Task: estimate the r2SCAN meta-GGA result for ZrNi2Al5 (I4/mmm).
Answer: 300 K resistivity of 8-nm-wide square nanowires from r2SCAN, corrected for spin-orbit interaction where applicable 26.0 μΩ·cm, electron mean free time in the Drude model at room temperature 20.4 fs, phonon contribution to the resistivity at 77 K from Ziman's formula with the r2SCAN functional and any spin-orbit coupling (SOC) correction 1.56 μΩ·cm, ħω_p (r²SCAN) 4.20 eV, phonon-limited TCR at room temperature (r2SCAN, including any SOC correction) 0.388 % per K and maximum-to-minimum directional resistivity ratio from r2SCAN with any spin-orbit coupling correction 2.25

Task: estimate the r2SCAN meta-GGA result for Sm5Zn (C2/m).
Answer: 300 K resistivity of 8-nm-wide square nanowires from r2SCAN, corrected for spin-orbit interaction where applicable 123.3 μΩ·cm, electron mean free time in the Drude model at room temperature 4.62 fs, phonon contribution to the resistivity at 77 K from Ziman's formula with the r2SCAN functional and any spin-orbit coupling (SOC) correction 28.39 μΩ·cm, ħω_p (r²SCAN) 2.91 eV, phonon-limited TCR at room temperature (r2SCAN, including any SOC correction) 0.340 % per K and maximum-to-minimum directional resistivity ratio from r2SCAN with any spin-orbit coupling correction 1.30

Q: What does r2SCAN meta-GGA give for PdIn (Pm-3m)?
A: The 300 K resistivity of 8-nm-wide square nanowires from r2SCAN, corrected for spin-orbit interaction where applicable is 22.8 μΩ·cm, the electron mean free time in the Drude model at room temperature is 7.38 fs, the phonon contribution to the resistivity at 77 K from Ziman's formula with the r2SCAN functional and any spin-orbit coupling (SOC) correction is 2.30 μΩ·cm, the ħω_p (r²SCAN) is 8.01 eV, the phonon-limited TCR at room temperature (r2SCAN, including any SOC correction) is 0.341 % per K and the maximum-to-minimum directional resistivity ratio from r2SCAN with any spin-orbit coupling correction is 1.00.

Task: estimate the r2SCAN meta-GGA result for Y6CN2 (C2/m).
Answer: 300 K resistivity of 8-nm-wide square nanowires from r2SCAN, corrected for spin-orbit interaction where applicable 46.9 μΩ·cm, τ_Drude (300 K, r2SCAN, SOC-corrected where applicable) 12.8 fs, phonon contribution to the resistivity at 77 K from Ziman's formula with the r2SCAN functional and any spin-orbit coupling (SOC) correction 5.69 μΩ·cm, r²SCAN intraband plasma frequency with spin-orbit coupling correction, if any 2.77 eV, relative temperature coefficient of the electron-phonon resistivity, d(ln ρ)/dT, at room temperature 0.398 % per K and maximum-to-minimum directional resistivity ratio from r2SCAN with any spin-orbit coupling correction 4.75

Q: What does r2SCAN meta-GGA give for Ti2CO (I4_1/amd)?
A: The 300 K resistivity of 8-nm-wide square nanowires from r2SCAN, corrected for spin-orbit interaction where applicable is 19.3 μΩ·cm, the τ_Drude (300 K, r2SCAN, SOC-corrected where applicable) is 7.7 fs, the phonon contribution to the resistivity at 77 K from Ziman's formula with the r2SCAN functional and any spin-orbit coupling (SOC) correction is 1.24 μΩ·cm, the r²SCAN intraband plasma frequency with spin-orbit coupling correction, if any is 5.74 eV, the phonon-limited TCR at room temperature (r2SCAN, including any SOC correction) is 0.439 % per K and the electrical resistivity anisotropy ratio (max/min) is 4.29.

Q: What does r2SCAN meta-GGA give for CaNiBN (P4/nmm)?
A: The 300 K resistivity of 8-nm-wide square nanowires from r2SCAN, corrected for spin-orbit interaction where applicable is 53.2 μΩ·cm, the τ_Drude (300 K, r2SCAN, SOC-corrected where applicable) is 17.8 fs, the phonon contribution to the resistivity at 77 K from Ziman's formula with the r2SCAN functional and any spin-orbit coupling (SOC) correction is 3.36 μΩ·cm, the r²SCAN intraband plasma frequency with spin-orbit coupling correction, if any is 2.41 eV, the phonon-limited TCR at room temperature (r2SCAN, including any SOC correction) is 0.467 % per K and the maximum-to-minimum directional resistivity ratio from r2SCAN with any spin-orbit coupling correction is 13.95.

Task: estimate the r2SCAN meta-GGA result for Ba5YO6 (C2/m).
Answer: 300 K resistivity of 8-nm-wide square nanowires from r2SCAN, corrected for spin-orbit interaction where applicable 91.1 μΩ·cm, τ_Drude (300 K, r2SCAN, SOC-corrected where applicable) 13.0 fs, phonon contribution to the resistivity at 77 K from Ziman's formula with the r2SCAN functional and any spin-orbit coupling (SOC) correction 7.96 μΩ·cm, r²SCAN intraband plasma frequency with spin-orbit coupling correction, if any 2.55 eV, phonon-limited TCR at room temperature (r2SCAN, including any SOC correction) 0.382 % per K and electrical resistivity anisotropy ratio (max/min) 2.14

Q: What does r2SCAN meta-GGA give for LaNi2B2 (C2/c)?
A: The 300 K resistivity of 8-nm-wide square nanowires from r2SCAN, corrected for spin-orbit interaction where applicable is 69.5 μΩ·cm, the τ_Drude (300 K, r2SCAN, SOC-corrected where applicable) is 9.5 fs, the phonon contribution to the resistivity at 77 K from Ziman's formula with the r2SCAN functional and any spin-orbit coupling (SOC) correction is 6.96 μΩ·cm, the r²SCAN intraband plasma frequency with spin-orbit coupling correction, if any is 3.04 eV, the phonon-limited TCR at room temperature (r2SCAN, including any SOC correction) is 0.413 % per K and the electrical resistivity anisotropy ratio (max/min) is 1.49.

Q: What does r2SCAN meta-GGA give for ScVO (P4/nmm)?
A: The 300 K resistivity of 8-nm-wide square nanowires from r2SCAN, corrected for spin-orbit interaction where applicable is 29.0 μΩ·cm, the τ_Drude (300 K, r2SCAN, SOC-corrected where applicable) is 21.5 fs, the phonon contribution to the resistivity at 77 K from Ziman's formula with the r2SCAN functional and any spin-orbit coupling (SOC) correction is 0.92 μΩ·cm, the r²SCAN intraband plasma frequency with spin-orbit coupling correction, if any is 3.85 eV, the relative temperature coefficient of the electron-phonon resistivity, d(ln ρ)/dT, at room temperature is 0.433 % per K and the maximum-to-minimum directional resistivity ratio from r2SCAN with any spin-orbit coupling correction is 1.37.

Q: What does r2SCAN meta-GGA give for Ca2As (R-3m) (spin-orbit: if heavy)?
A: The 300 K resistivity of 8-nm-wide square nanowires from r2SCAN, corrected for spin-orbit interaction where applicable is 144.1 μΩ·cm.

Task: estimate the r2SCAN meta-GGA result for Sr2YO3 (Immm).
Answer: 300 K resistivity of 8-nm-wide square nanowires from r2SCAN, corrected for spin-orbit interaction where applicable 43.4 μΩ·cm, τ_Drude (300 K, r2SCAN, SOC-corrected where applicable) 9.6 fs, phonon contribution to the resistivity at 77 K from Ziman's formula with the r2SCAN functional and any spin-orbit coupling (SOC) correction 2.39 μΩ·cm, r²SCAN intraband plasma frequency with spin-orbit coupling correction, if any 4.32 eV, phonon-limited TCR at room temperature (r2SCAN, including any SOC correction) 0.408 % per K and maximum-to-minimum directional resistivity ratio from r2SCAN with any spin-orbit coupling correction 1.16

Task: estimate the r2SCAN meta-GGA result for Nb2Cu (Fmmm).
Answer: 300 K resistivity of 8-nm-wide square nanowires from r2SCAN, corrected for spin-orbit interaction where applicable 21.4 μΩ·cm, τ_Drude (300 K, r2SCAN, SOC-corrected where applicable) 7.2 fs, phonon contribution to the resistivity at 77 K from Ziman's formula with the r2SCAN functional and any spin-orbit coupling (SOC) correction 2.80 μΩ·cm, r²SCAN intraband plasma frequency with spin-orbit coupling correction, if any 5.99 eV, phonon-limited TCR at room temperature (r2SCAN, including any SOC correction) 0.365 % per K and electrical resistivity anisotropy ratio (max/min) 2.13

Q: What does r2SCAN meta-GGA give for CaPdBN (P4/nmm)?
A: The 300 K resistivity of 8-nm-wide square nanowires from r2SCAN, corrected for spin-orbit interaction where applicable is 143.1 μΩ·cm, the τ_Drude (300 K, r2SCAN, SOC-corrected where applicable) is 16.2 fs, the phonon contribution to the resistivity at 77 K from Ziman's formula with the r2SCAN functional and any spin-orbit coupling (SOC) correction is 8.20 μΩ·cm, the ħω_p (r²SCAN) is 1.52 eV, the phonon-limited TCR at room temperature (r2SCAN, including any SOC correction) is 0.447 % per K and the maximum-to-minimum directional resistivity ratio from r2SCAN with any spin-orbit coupling correction is 4.44.

Task: estimate the r2SCAN meta-GGA result for RhSi (Pnma).
Answer: 300 K resistivity of 8-nm-wide square nanowires from r2SCAN, corrected for spin-orbit interaction where applicable 34.9 μΩ·cm, electron mean free time in the Drude model at room temperature 14.9 fs, phonon contribution to the resistivity at 77 K from Ziman's formula with the r2SCAN functional and any spin-orbit coupling (SOC) correction 8.57 μΩ·cm, ħω_p (r²SCAN) 2.55 eV, phonon-limited TCR at room temperature (r2SCAN, including any SOC correction) 0.367 % per K and maximum-to-minimum directional resistivity ratio from r2SCAN with any spin-orbit coupling correction 9.99
In the lab, RhSi (P213) shows a plasma energy of 1.39 eV (Drude fit to the optical conductivity from reflectivity).

Q: What does r2SCAN meta-GGA give for Zr4InGe7 (Pmm2) (spin-orbit: if heavy)?
A: The 300 K resistivity of 8-nm-wide square nanowires from r2SCAN, corrected for spin-orbit interaction where applicable is 43.2 μΩ·cm.

Task: estimate the r2SCAN meta-GGA result for CaCoSiN (P4/nmm).
Answer: 300 K resistivity of 8-nm-wide square nanowires from r2SCAN, corrected for spin-orbit interaction where applicable 94.7 μΩ·cm, τ_Drude (300 K, r2SCAN, SOC-corrected where applicable) 23.4 fs, phonon contribution to the resistivity at 77 K from Ziman's formula with the r2SCAN functional and any spin-orbit coupling (SOC) correction 5.17 μΩ·cm, r²SCAN intraband plasma frequency with spin-orbit coupling correction, if any 1.95 eV, phonon-limited TCR at room temperature (r2SCAN, including any SOC correction) 0.421 % per K and maximum-to-minimum directional resistivity ratio from r2SCAN with any spin-orbit coupling correction 2.86

Q: What does r2SCAN meta-GGA give for Y6N5F (C2/m)?
A: The 300 K resistivity of 8-nm-wide square nanowires from r2SCAN, corrected for spin-orbit interaction where applicable is 37.3 μΩ·cm, the τ_Drude (300 K, r2SCAN, SOC-corrected where applicable) is 13.7 fs, the phonon contribution to the resistivity at 77 K from Ziman's formula with the r2SCAN functional and any spin-orbit coupling (SOC) correction is 1.12 μΩ·cm, the r²SCAN intraband plasma frequency with spin-orbit coupling correction, if any is 4.39 eV, the relative temperature coefficient of the electron-phonon resistivity, d(ln ρ)/dT, at room temperature is 0.455 % per K and the maximum-to-minimum directional resistivity ratio from r2SCAN with any spin-orbit coupling correction is 1.10.

Q: What does r2SCAN meta-GGA give for niobium indium carbide MAX phase (P6_3/mmc)?
A: The 300 K resistivity of 8-nm-wide square nanowires from r2SCAN, corrected for spin-orbit interaction where applicable is 32.7 μΩ·cm, the τ_Drude (300 K, r2SCAN, SOC-corrected where applicable) is 11.3 fs, the phonon contribution to the resistivity at 77 K from Ziman's formula with the r2SCAN functional and any spin-orbit coupling (SOC) correction is 2.82 μΩ·cm, the r²SCAN intraband plasma frequency with spin-orbit coupling correction, if any is 4.24 eV, the phonon-limited TCR at room temperature (r2SCAN, including any SOC correction) is 0.402 % per K and the electrical resistivity anisotropy ratio (max/min) is 2.03.

Q: What does r2SCAN meta-GGA give for BaZn3Al2 (Cmcm)?
A: The 300 K resistivity of 8-nm-wide square nanowires from r2SCAN, corrected for spin-orbit interaction where applicable is 46.6 μΩ·cm, the τ_Drude (300 K, r2SCAN, SOC-corrected where applicable) is 11.0 fs, the phonon contribution to the resistivity at 77 K from Ziman's formula with the r2SCAN functional and any spin-orbit coupling (SOC) correction is 6.43 μΩ·cm, the ħω_p (r²SCAN) is 3.53 eV, the phonon-limited TCR at room temperature (r2SCAN, including any SOC correction) is 0.358 % per K and the maximum-to-minimum directional resistivity ratio from r2SCAN with any spin-orbit coupling correction is 1.56.

Task: estimate the r2SCAN meta-GGA result for Ba2PdGa7 (P4mm) (spin-orbit: if heavy).
Answer: 300 K resistivity of 8-nm-wide square nanowires from r2SCAN, corrected for spin-orbit interaction where applicable 39.7 μΩ·cm

Q: What does r2SCAN meta-GGA give for Zr4C3 (C2/m)?
A: The 300 K resistivity of 8-nm-wide square nanowires from r2SCAN, corrected for spin-orbit interaction where applicable is 38.5 μΩ·cm, the τ_Drude (300 K, r2SCAN, SOC-corrected where applicable) is 15.2 fs, the phonon contribution to the resistivity at 77 K from Ziman's formula with the r2SCAN functional and any spin-orbit coupling (SOC) correction is 2.17 μΩ·cm, the r²SCAN intraband plasma frequency with spin-orbit coupling correction, if any is 3.27 eV, the relative temperature coefficient of the electron-phonon resistivity, d(ln ρ)/dT, at room temperature is 0.458 % per K and the maximum-to-minimum directional resistivity ratio from r2SCAN with any spin-orbit coupling correction is 1.68.

Task: estimate the r2SCAN meta-GGA result for Zr3N2 (R-3c).
Answer: 300 K resistivity of 8-nm-wide square nanowires from r2SCAN, corrected for spin-orbit interaction where applicable 42.0 μΩ·cm, τ_Drude (300 K, r2SCAN, SOC-corrected where applicable) 11.6 fs, phonon-limited electrical resistivity at 77 K from the Ziman formula 4.46 μΩ·cm, r²SCAN intraband plasma frequency with spin-orbit coupling correction, if any 3.08 eV, phonon-limited TCR at room temperature (r2SCAN, including any SOC correction) 0.415 % per K and maximum-to-minimum directional resistivity ratio from r2SCAN with any spin-orbit coupling correction 1.87

Task: estimate the r2SCAN meta-GGA result for CaNi2Si (P6_3/mmc).
Answer: 300 K resistivity of 8-nm-wide square nanowires from r2SCAN, corrected for spin-orbit interaction where applicable 14.9 μΩ·cm, τ_Drude (300 K, r2SCAN, SOC-corrected where applicable) 13.4 fs, phonon contribution to the resistivity at 77 K from Ziman's formula with the r2SCAN functional and any spin-orbit coupling (SOC) correction 1.55 μΩ·cm, r²SCAN intraband plasma frequency with spin-orbit coupling correction, if any 5.60 eV, phonon-limited TCR at room temperature (r2SCAN, including any SOC correction) 0.374 % per K and maximum-to-minimum directional resistivity ratio from r2SCAN with any spin-orbit coupling correction 5.93

Task: estimate the r2SCAN meta-GGA result for Co2Al5 (P6_3/mmc).
Answer: 300 K resistivity of 8-nm-wide square nanowires from r2SCAN, corrected for spin-orbit interaction where applicable 58.1 μΩ·cm, τ_Drude (300 K, r2SCAN, SOC-corrected where applicable) 47.8 fs, phonon contribution to the resistivity at 77 K from Ziman's formula with the r2SCAN functional and any spin-orbit coupling (SOC) correction 1.81 μΩ·cm, r²SCAN intraband plasma frequency with spin-orbit coupling correction, if any 2.26 eV, phonon-limited TCR at room temperature (r2SCAN, including any SOC correction) 0.403 % per K and maximum-to-minimum directional resistivity ratio from r2SCAN with any spin-orbit coupling correction 2.06